Computed values

Cd2Zn2Se3Te (Pm) was studied in HSE06 hybrid DFT, where its theoretical smallest direct gap equals 1.700 eV. GaCoFeCrC (#47) was studied in HSE06 hybrid DFT, where its net magnetization equals 1.35 μB/atom. vanadium diselenide (#160) was studied in PBEsol+DMFT, where its theoretical electronic band gap equals 0.00 eV. Zn5CdS2Se4 (P1) was studied in DFT (PBEsol), where its cell volume per atom equals 22.1 Å³/atom. Al4NP2As (Pmm2) (+1% uniaxial strain along [001]) was studied in r2SCAN meta-GGA, where its lowest ω_opt(Γ) (< 0 if imaginary) equals 103.9 cm-1. Ga2In2AsSb3 (#6) was studied in r2SCAN meta-GGA, where its cell volume per atom equals 30.3 Å³/atom. Within PBEsol+D3(BJ), mercury zinc telluride (Hg3ZnTe4) (#160) is found to have a formation energy per atom of -0.03 eV/atom. intermetallic Sc2RuZn2 (#139) was studied in BLYP, where its formation energy per atom equals -0.48 eV/atom. InB2P3 (#156) was studied in r2SCAN meta-GGA, where its DOS within ~0.2 eV of EF equals 0.197 states/eV per atom. strontium calcium gold silicide (Sr2CaAu3Si6) (#12) was studied in DFT-LDA, where its cell volume per atom equals 20.3 Å³/atom. Pt6InGe (P4/mmm) was studied in HISS+SOC, where its cell volume per atom equals 15.3 Å³/atom. Zn3PbSe3Te (#156) (at the lattice parameters of CdZn3Se3Te) was studied in HISS, where its theoretical smallest direct gap equals 1.809 eV. Within HSE06 hybrid DFT, intermetallic Ti3Li (#123) (remark: without LO-TO splitting) is found to have a highest Γ-point phonon frequency of 314 cm-1. Within optPBE-vdW, YPdHgGe2 (F222) is found to have a DOS within ~0.4 eV of EF of 0.316 states/eV per atom. intermetallic MgFePt2 (#123) (ε_biax = -0.5% in the (001) plane) was studied in HSE06 hybrid DFT, where its DOS within ~0.2 eV of EF equals 0.232 states/eV per atom, its near-EF spin polarization equals -27.98 %, its highest spin magnetic moment among all atomic sites equals 3.693 μ_B, its strain-induced change in total energy equals 0.536 meV atom⁻¹ and its half-trace of the in-plane stress tensor (compression negative) equals -1.306 GPa. Within HSE06 hybrid DFT, intermetallic TiMo2Al9 (#69) is found to have a lowest ω_opt(Γ) (< 0 if imaginary) of 121.6 cm-1. Within r2SCAN-L, lanthanum aluminum silicide (LaAl2Si2) (#164) (ε_biax = +3% in the (0001) plane) is found to have a DOS within ~0.2 eV of EF of 0.371 states/eV per atom, a strain-induced change in total energy of 12.66 meV atom⁻¹ and a half-trace of the in-plane stress tensor (compression negative) of 3.364 GPa. intermetallic Ta2WMo3 (#123) was studied in DFT (PBEsol), where its formation energy per atom equals -0.16 eV/atom. potassium platinum sulfide (K2PtS2) (#36) (under 4 GPa) was studied in MACE-MPA-0 (machine-learned potential), where its cell volume per atom equals 23.2 Å³/atom. In the lab, K2PtS2 (Immm) at ambient pressure shows a volume of 23.82 Å³/atom (diffraction). CaLi (Pm-3m) was studied in HSE06 hybrid DFT, where its theoretical electronic band gap equals 0.00 eV. hafnium titanium oxide (Hf2Ti2O) (#123) (under uniaxial strain of +1% in the [110] direction) was studied in HSE06 hybrid DFT, where its DOS within ~0.2 eV of EF equals 0.499 states/eV per atom, its strain-induced change in total energy equals 1.087 meV atom⁻¹ and its uniaxial normal stress (compression negative) equals 2.346 GPa. intermetallic BaMg4Ga2Al (#123) was studied in DFT (PBEsol), where its lowest ω_opt(Γ) (< 0 if imaginary) equals 79.46 cm-1. AlFBrI (#160) (at the lattice parameters of ScFBrI) was studied in SevenNet-l3i5+D3(BJ) (machine-learned potential) (remark: without LO-TO splitting), where its highest Γ-point phonon frequency equals 351 cm-1. Within HSE06 hybrid DFT, lead(II) bromide (#225) (remark: without LO-TO splitting) is found to have a highest Γ-point phonon frequency of 112 cm-1.